Calculated properties

Task: estimate the DFT-PBE result for a neutral S monovacancy in orthorhombic CuGaSSe (space group I212121) (32-atom supercell).
Answer: theoretical largest Eg near the Fermi energy 0.601 eV and theoretical E_LUMO − E_HOMO 0.601 eV
Experiment gives undoped CuGaSSe (I-42d) a band gap of 2.08 eV (experimental value quoted from Samanta).

Q: What does DFT (LDA) give for monoclinic Mg3S2Se (space group C2/m) (+2% biaxial epitaxial strain on (11-20), i.e. {110} referred to the cubic parent cell)?
A: The theoretical largest Eg near the Fermi energy is 1.657 eV and the theoretical E_LUMO − E_HOMO is 1.657 eV.

Q: What does DFT (LDA) give for CsNiCl3 (space group P63/mmc)?
A: The theoretical largest Eg near the Fermi energy is 2.468 eV and the theoretical E_LUMO − E_HOMO is 0.691 eV.
In experiments on it, the optical gap is 3.51 eV (powder, diffuse reflectance).

Task: estimate the DFT (LDA) result for Zn2SeTe (space group Pm).
Answer: theoretical largest Eg near the Fermi energy 0.899 eV and theoretical E_LUMO − E_HOMO 0.899 eV
Experiment gives ZnSe0.5Te0.5 (alloy, F-43m) a band gap of 2.3 eV.

Task: estimate the DFT-PBE result for a neutral O vacancy (6-fold site) in hexagonal La2O3 (space group P-3m1) (30-atom cell).
Answer: theoretical largest Eg near the Fermi energy 2.999 eV and theoretical E_LUMO − E_HOMO 0.473 eV
When undoped La2O3 (P-3m1) is measured, the band gap is 5.5 eV (optical edge).

Q: What does DFT-PBEsol give for a neutral In monovacancy (site 3 of 3) in rhombohedral In7Te10 (space group R32) (34-atom supercell)?
A: The theoretical largest Eg near the Fermi energy is 0.786 eV and the theoretical E_LUMO − E_HOMO is 0.000 eV.

Task: estimate the r²SCAN+D3(BJ) result for S substituting for Br in CdI2-type MgBr2 (space group P-3m1) (under -0.5% of biaxial strain in the (0001) plane, 1 in 18).
Answer: theoretical largest Eg near the Fermi energy 3.895 eV and theoretical E_LUMO − E_HOMO 1.229 eV
When undoped MgBr2 (P-3m1) is measured, the band gap is 8.2 eV.

Task: estimate the r²SCAN+D3(BJ) result for a substitutional I impurity at the Se site (site 2 of 7) in monoclinic ordered WS0.25Se1.75 (space group Pm) (site fraction 1/14).
Answer: theoretical largest Eg near the Fermi energy 0.828 eV and theoretical E_LUMO − E_HOMO 0.000 eV

Task: estimate the DFT-PBEsol result for In substituting for Sn in SnSiO4 (space group Cmmm) (under +1% of biaxial strain in the (001) plane ({001} on the underlying tetragonal axes), 1 in 4).
Answer: theoretical largest Eg near the Fermi energy 2.209 eV and theoretical E_LUMO − E_HOMO 0.000 eV

Task: estimate the HSE06@PBE result for rhombohedral ordered Sn0.75Si0.25O2 (space group R-3).
Answer: theoretical largest Eg near the Fermi energy 2.584 eV and theoretical E_LUMO − E_HOMO 2.584 eV

Task: estimate the HSE06@PBE result for a substitutional P impurity at the Se site in a sheet of ordered InSe0.5S0.5 (site fraction 1/9).
Answer: theoretical largest Eg near the Fermi energy 1.099 eV, theoretical E_LUMO − E_HOMO 0.909 eV, total spin moment per cell 1 μB and max. atomic spin moment ms 0.203 μB

Task: estimate the TPSS result for a substitutional Ag impurity at the Ti site in rutile O2Ti (site fraction 1/16).
Answer: theoretical largest Eg near the Fermi energy 1.141 eV and theoretical E_LUMO − E_HOMO 0.211 eV
Experimentally, undoped O2Ti (rutile, P42/mnm) has a band gap of 3.0 eV (direct).

Task: estimate the rSCAN result for a substitutional N impurity at the O site (site 1 of 4) in tetragonal ordered Hf0.5Zr0.5SiO4 (space group P-4m2) (doped with 12.5% nitrogen).
Answer: theoretical largest Eg near the Fermi energy 1.034 eV and theoretical E_LUMO − E_HOMO 1.034 eV

Task: estimate the MS2 result for trigonal ordered Mg0.5Cd0.25Zn0.25O (space group P3m1).
Answer: theoretical largest Eg near the Fermi energy 1.083 eV and theoretical E_LUMO − E_HOMO 1.083 eV

Task: estimate the r²SCAN0 result for rhombohedral F3LiMn (space group R-3).
Answer: theoretical largest Eg near the Fermi energy 6.973 eV, theoretical E_LUMO − E_HOMO 6.973 eV and max. atomic spin moment ms 4.656 μB

Q: What does HSE06@PBE give for a neutral As-on-P antisite in Ga2AlPAs2 (space group I-4m2) (30-atom cell)?
A: The theoretical largest Eg near the Fermi energy is 2.073 eV and the theoretical E_LUMO − E_HOMO is 2.073 eV.